With DFT (r2SCAN), we obtain for Ag2GeSSe2 (space group Cmc21) (-2.4% biaxial strain in the (001) plane) a volume of 23.7 Å³ per atom.
Calculations on ordered NaIn0.5Ga0.5Te2 (space group Amm2) with LAK yield a volume of 37.3 Å³ per atom.
Calculations on BaCuSi2 (space group Cmcm) with GAM yield a volume of 20.7 Å³ per atom.
Calculations on ScKSnS4 (space group Imma) with PET-OMat-S (machine-learned potential) yield a volume of 26.5 Å³ per atom.
With DFT (PBEsol), we obtain for MgCdCu3Ga (space group P63mc) a volume of 14.4 Å³ per atom.
Calculations on ZnMoF6 (space group R-3) with PET-OMat-S (machine-learned potential) yield a volume of 14.5 Å³ per atom.
With DFT (PBEsol), we obtain for Ta8Co3NiAl12 (space group R-3m) (at 5 GPa) a volume of 14.1 Å³ per atom.
With SevenNet-0 (machine-learned potential), we obtain for MgAg5Al4 (space group P4/mmm) a volume of 17.4 Å³ per atom.
With DFT (PBEsol), we obtain for NiAgGa4 (space group P4/mmm) (-3% uniaxial strain along [001]) a volume of 16.5 Å³ per atom.
With SCAN, we obtain for Nb4W5 (space group P-3m1) a volume of 16.5 Å³ per atom.
With DFT (r2SCAN), we obtain for In2Sc3BN6 (space group Pm) a volume of 11.7 Å³ per atom.
Calculations on Ru2N (space group I41/amd) with DFT (PBEsol) yield a volume of 11.1 Å³ per atom.
Calculations on Ti5Ir (space group P4/mmm) with PET-OMAD-S (machine-learned potential) yield a volume of 15.8 Å³ per atom.
Calculations on NaAg3HfS4 (space group Ima2) with PET-MAD-S 1.6 (machine-learned potential) yield a volume of 24.2 Å³ per atom.
With DFT (r2SCAN), we obtain for Mg2Cd3ZnO6 (space group P2/m) (-1% uniaxial strain along [010]) a volume of 11.9 Å³ per atom.
Calculations on ordered In0.5Al0.5P0.5Sb0.5 (space group P3m1) with SevenNet-l3i5 (machine-learned potential) yield a volume of 28.5 Å³ per atom.
Calculations on TiCu3Al8 (space group C222) (at 6 GPa) with PET-MAD-S 1.6 (machine-learned potential) yield a volume of 14.7 Å³ per atom.
Calculations on Zr4NbC3N2 (space group R-3m) with SG4 yield a volume of 12.0 Å³ per atom.
With DFT (PBEsol), we obtain for Cs3In3Sb2 (space group R-3m) a volume of 36.9 Å³ per atom.
Calculations on CdGa2 (space group I4/mmm) with SevenNet-l3i5 (machine-learned potential) yield a volume of 20.7 Å³ per atom.
With OFR2, we obtain for ordered Hf0.5Zr0.5GeAs (space group P4mm) a volume of 18.4 Å³ per atom.
Calculations on C16H4I4N4 (space group P-1) with r2SCAN+D3(BJ) yield a volume of 15.1 Å³ per atom.
With DFT-LDA, we obtain for 1T-platinum(IV) sulfide (+2% biaxial strain in the (10-10) plane) a volume of 17.1 Å³ per atom. When unstrained PtS2 (P-3m1) is measured, the volume is 18.26 Å³/atom (diffraction).
Calculations on TaMoFe4 (space group P-3m1) (+1.2% biaxial strain in the (0001) plane) with MACE-MPA-0 (machine-learned potential) yield a volume of 12.9 Å³ per atom.
With PET-MAD-S 1.6 (machine-learned potential), we obtain for ordered Hf0.75Zr0.25N (space group Pm-3m) a volume of 11.8 Å³ per atom.
With r2SCAN+SOC, we obtain for Ta5W3N6 (space group C2/m) a volume of 11.4 Å³ per atom.
Calculations on In2Ga2N3As (space group R3m) with DFT (PBEsol) yield a volume of 16.0 Å³ per atom.
Calculations on orthorhombic lanthanum cuprate (+3% uniaxial strain along [010]) with DFT (r2SCAN) yield a volume of 13.8 Å³ per atom. In experiments on unstrained La2CuO4 (Cmce), the volume is 13.63 Å³/atom (diffraction).
Calculations on ZrCo5NiGe6 (space group Cmm2) with MACE-MPA-0 (machine-learned potential) yield a volume of 13.4 Å³ per atom.
Calculations on SnZrSe2Te2 (space group Cm) (-3.6% biaxial strain in the (100) plane) with r2SCAN+D3(BJ) yield a volume of 28.1 Å³ per atom.
Calculations on 1T'-tantalum ditelluride (space group C2/m) (at 4.5 GPa) with BEEF-vdW yield a volume of 25.2 Å³ per atom. In experiments on TaTe2 (C2/m) at ambient pressure, the volume is 26.32 Å³/atom (diffraction).
Calculations on cubic CaSiO3 perovskite (space group Pm-3m) (at 3 GPa) with DFT (PBEsol) yield a volume of 9.0 Å³ per atom. As measured, CaSiO3 (P-1) at ambient pressure has a volume of 12.18 Å³/atom (diffraction).